We ran PBE0 on defect chalcopyrite HgIn2Te4 [No. 82] (at the r2SCAN+rVV10 geometry) and found that its calculated energy gap is 1.9 eV. Measurements on HgIn2Te4 (I-4) find a band gap of 0.86 eV.
We ran BLYP on HoFeO3 [Pnma] (remark: 4f levels left out) and found that its calculated energy gap is 0.1 eV. When it is measured, the optical gap is 2.07 eV (taking the gap as direct, at room temperature, from a Tauc plot of absorbance, on a polycrystal).
When orthorhombic silver metaniobate (AgNbO3) [No. 57] is calculated with optB88-vdW, the calculated energy gap is 1.7 eV. Experiment gives it a band gap of 2.8 eV (polycrystal, UV-vis absorption).
When NaCl-type caesium hydride is calculated with revPBE, the calculated energy gap is 2.6 eV. Measurements on it find a band gap of 4.4 eV (at zero pressure).
We ran r2SCAN0 on pyrophanite (manganese metatitanate) and found that its calculated energy gap is 4.9 eV.
When rhombohedral manganese selenophosphate (MnPSe3) [No. 148] (at the r2SCAN+rVV10 geometry) is calculated with HSE06, the calculated energy gap is 2.4 eV. In the lab, MnPSe3 (R-3) shows an optical gap of 2.5 eV.
When monoclinic lithium trihydrogen selenite (Li(H2SeO3)(HSeO3)) [No. 7] (based on the r2SCAN crystal structure) is calculated with B3LYP (remark: it relaxed far from the starting structure), the calculated energy gap is 6.2 eV. In experiments on it, the optical gap is 4.9 eV (single crystal, 298 K, approximate value, optical absorption edge).
When rhombohedral titanous fluoride [No. 167] is calculated with PBE0, the calculated energy gap is 3.3 eV.
We ran HSE06 on corundum-type Co4Nb2O9 and found that its calculated energy gap is 3.4 eV.
We ran DD-r2SCANH with spin-orbit coupling on tetragonal lanthanum oxide bromide (LaOBr) [No. 129] (based on the r2SCAN crystal structure) and found that its calculated energy gap is 6.1 eV. Experiment gives LaOBr (P4/nmm) an optical gap of 5.35 eV (powder, diffuse reflectance edge).
We ran MS2 on tetragonal Fe2Ge3 [No. 116] and found that its calculated energy gap is 0.4 eV.
We ran r²SCAN on 3R-zirconium(II) chloride and found that its calculated energy gap is 1.0 eV.
When monoclinic copper(II) oxysulfate (Cu2O(SO4)) [No. 12] is calculated with HSE06+D3, the calculated energy gap is 3.5 eV.
When orthorhombic disodium ditungstate (Na2W2O7) [No. 64] is calculated with HSE06, corrected for spin-orbit coupling, the calculated energy gap is 5.4 eV.
We ran HSE06 on 3R-copper(I) aluminate and found that its calculated energy gap is 3.5 eV.
When CsDyZnTe3 [Cmcm] is calculated with HSE06 (remark: 4f levels left out), the calculated energy gap is 2.1 eV. Experimentally, CsDyZnTe3 (Cmcm) has a band gap of 2.12 eV (orthorhombic, approximate).
We ran HSE06+D3 on LiBaF3 [Pm-3m] and found that its calculated energy gap is 8.8 eV. When it is measured, the band gap is 9.8 eV.
We ran TASK on Ce3Ga3Ge2O10S3 [P-62c] (on the r2SCAN structure) and found that its calculated energy gap is 0.6 eV.
We ran PBE0 on M-type hexaferrite BaM (at the r2SCAN+U geometry) and found that its calculated energy gap is 3.4 eV.
We ran HSE06 on orthorhombic lithium ferrophosphate (LiFePO4) [No. 62] and found that its calculated energy gap is 4.2 eV.
When NaV2O5 [Pmmn] is calculated with r2SCAN+U, the calculated energy gap is 0.9 eV. In the lab, it shows an optical gap of 0.9 eV (single crystal, 300 K, ellipsometry).
We ran G₀W₀@HSE06 on orthorhombic Ba5In4Te4S7 [No. 44] (at the r2SCAN+rVV10 geometry) and found that its calculated energy gap is 2.7 eV. Measurements on it find a band gap of 2.13 eV (optical absorption edge).
We ran B3LYP on cubic iron disulphide (based on the r2SCAN crystal structure) and found that its calculated energy gap is 2.6 eV.
When monoclinic Ga4SnSe7 [No. 7] is calculated with HSE06, the calculated energy gap is 2.5 eV. As measured, it has a band gap of 2.55 eV.
When KAg2SbS3 [P-1] is calculated with HSE06, the calculated energy gap is 2.7 eV.
When defect chalcopyrite HgGa2S4 [I-4] is calculated with revPBE, the calculated energy gap is 1.5 eV. Measurements on it find a band gap of 2.84 eV (defect chalcopyrite, 298 K).
We ran r2SCAN+D3 on Ag3PO4 [P-43n] and found that its calculated energy gap is 0.6 eV.
When monoclinic Na2ZnGe2S6 [No. 9] (based on the r2SCAN crystal structure) is calculated with CAM-B3LYP, the calculated energy gap is 6.3 eV. In the lab, Na2ZnGe2S6 (Cc) shows a band gap of 3.25 eV.
When orthorhombic Cs2CdGe3S8 [No. 19] is calculated with AM05, the calculated energy gap is 2.4 eV. In the lab, it shows a band gap of 3.38 eV (orthorhombic).
We ran B3LYP on tetragonal Zn3P2S8 [No. 118] and found that its calculated energy gap is 3.7 eV. Experimentally, it has a band gap of 3.12 eV (optical).
We ran RPBE on Ba5(BO3)3F [Pnma] and found that its calculated energy gap is 4.0 eV. As measured, Ba5(BO3)3F (Pnma) has an optical gap of 5.3 eV (orthorhombic, Sr5(BO3)3F type, single crystal, 300 K, optical absorption).
We ran r2SCAN0 on monoclinic calcium aluminum silicon nitride (CaAlSiN3) [No. 9] and found that its calculated energy gap is 5.8 eV. Experiment gives CaAlSiN3 (orthorhombic, Cmc21) a band gap of 4.91 eV.